trigonal ZnHgO2 (P3m1, No. 156) was studied in DFT-PBEsol, where its formation energy from the elements equals -0.80 eV per atom.
Within DFT-PBEsol, monoclinic Cr5Sr5Si6 (Cm, No. 8) (on the lattice of Sr5Mo5Si6) (remark: doubtful) is found to have a net magnetic moment μ of 0.25 μB/atom.
monoclinic GaIn2P3 (Cm, No. 8) was studied in DFT-PBEsol, where its V/N equals 23.5 Å3/atom.
trigonal AlBN2 (P3m1, No. 156) (-4.5% biaxial strain in the (0001) plane) was studied in DFT-PBEsol (remark: without LO-TO splitting), where its highest phonon wavenumber at q = 0 (without LO–TO splitting) equals 1038 cm^-1.
monoclinic Ti2Zr3N5 (C2/m, No. 12) was studied in DFT-PBE, where its DOS within ~0.2 eV of E_F equals 0.411 states/eV per atom.
cubic PbCsF3 (+1% biaxial strain in the (001) plane) was studied in MACE-MPA-0 (machine-learned potential), where its lowest q = 0 optical phonon frequency ν_opt (minus sign if imaginary) equals -35.65 cm^-1.
Within PET-OMAD-S (machine-learned potential), monoclinic Ti2WHfSi4 (Pm, No. 6) (+1% uniaxial strain along [010]) is found to have an E_strained − E_unstrained of 1.047 meV atom⁻¹ and a uniaxial normal stress (compression negative) of 1.948 GPa.
Within BLYP, SrBi2 (Cmcm) is found to have a lowest q = 0 optical phonon frequency ν_opt (minus sign if imaginary) of -45.40 cm^-1.
monoclinic MnCl2 (C2/m, No. 12) was studied in DFT-HSE06, where its maximum site-projected spin moment equals 4.551 μB.
Within GW (G₀W₀@PBE), trigonal PtSnS4 (P-3m1, No. 164) (+0.75% biaxial strain in the (0001) plane) is found to have a calculated energy gap of 1.05 eV.
A sheet of SnTaTe4 (+2% biaxial strain in its plane) was studied in DFT-PBEsol (remark: doubtful), where its DOS within ~0.2 eV of E_F equals 0.330 states/eV per atom.
Within DFT-PBEsol, MoFeCa2O6 double perovskite (+1.5% biaxial strain in the (010) plane) (remark: doubtful) is found to have an E_strained − E_unstrained of 4.053 meV atom⁻¹ and a mean biaxial stress (tension positive) of 4.213 GPa.
monoclinic Pt3IrGe2Si2 (Pm, No. 6) (+2% biaxial strain in the (001) plane) was studied in DFT-PBE, where its calculated energy gap equals 0.00 eV.
In experiments on PtNa2O3 (Fddd), the volume is 11.17 Å³/atom (diffraction). Within PET-MAD-S 1.6 (machine-learned potential), orthorhombic PtNa2O3 (Fddd, No. 70) is found to have a V/N of 11.1 Å3/atom.
Within DFT-PBEsol, hexagonal AuCl (P6_3mc, No. 186) is found to have a lowest q = 0 optical phonon frequency ν_opt (minus sign if imaginary) of -55.13 cm^-1.
Within PBE+D3(BJ), monoclinic W3S5Se (Cm, No. 8) (+2% biaxial strain in the (001) plane) is found to have an E_strained − E_unstrained of 12.23 meV atom⁻¹ and a mean biaxial stress (tension positive) of 5.336 GPa.
hexagonal Sn2Mn3Ti3 (P-6m2, No. 187) (+1% uniaxial strain along [0001]) was studied in revPBE (remark: doubtful), where its DOS within ~0.2 eV of E_F equals 1.222 states/eV per atom, its spin polarization near the Fermi level equals -25.35 % and its maximum site-projected spin moment equals 2.812 μB.
Within optB88-vdW, tetragonal NbZr2Hf2N5 (I4/mmm, No. 139) (remark: doubtful: it includes the strain energy of another functional's geometry) is found to have a formation energy from the elements of -1.89 eV per atom.
LiOH (P4/nmm) was studied in rev-vdW-DF2, where its electron effective mass m* equals 0.67 m₀.
orthorhombic TaNb2VO8 (Cmm2, No. 35) (-1.5% biaxial strain in the (001) plane) was studied in DFT-r2SCAN, where its V/N equals 11.4 Å3/atom.
rhombohedral SnZnN2 (R3m, No. 160) was studied in DFT-PBEsol, where its V/N equals 13.5 Å3/atom.
Within rev-vdW-DF2, hexagonal ReMoS4 (P-6m2, No. 187) is found to have a V/N of 17.7 Å3/atom.
Within MACE-MPA-0 (machine-learned potential), rhombohedral Al2CrB6 (R-3m, No. 166) is found to have a formation energy from the elements of -0.14 eV per atom.
HfTiN2 (P4/mmm) was studied in DFT-PBE, where its DOS within ~0.2 eV of E_F equals 0.417 states/eV per atom and its ⟨v_F⟩ equals 7.270 10⁵ m/s.
Within DFT (LDA), a sheet of SnSb2Te4 (+3% biaxial strain in its plane) is found to have an EA of 4.73 eV.
FeSi-type RuGe (-2% biaxial strain in the (111) plane) was studied in DFT-PBEsol, where its E_strained − E_unstrained equals 14.83 meV atom⁻¹ and its mean biaxial stress (tension positive) equals -8.563 GPa.
trigonal NiCoFe (P3m1, No. 156) (+3% uniaxial strain along [0001]) was studied in MEAM (force field), where its E_strained − E_unstrained equals 7.781 meV atom⁻¹ and its uniaxial normal stress (compression negative) equals 7.335 GPa.
Within rVV10, Pb4SSeTe2 (R3m) (+1% biaxial strain in the (0001) plane) is found to have a hole effective mass m_h* harmonically averaged over directions of 0.099 m₀.
Within GW (G₀W₀@PBE), MgZrO3 (P4mm) is found to have a calculated energy gap of 3.46 eV.
rhombohedral In2PSb (R3m, No. 160) was studied in PET-MAD-S 1.6 (machine-learned potential), where its lowest q = 0 optical phonon frequency ν_opt (minus sign if imaginary) equals 43.79 cm^-1.
hexagonal TlSe (P6_3/mmc, No. 194) was studied in PBE+D3, where its DOS within ~0.2 eV of E_F equals 0.525 states/eV per atom and its ⟨v_F⟩ equals 5.507 10⁵ m/s.
Within PBE+U, orthorhombic Mn2KCs2O4 (Cmcm, No. 63) is found to have a net magnetic moment μ of 0.78 μB/atom.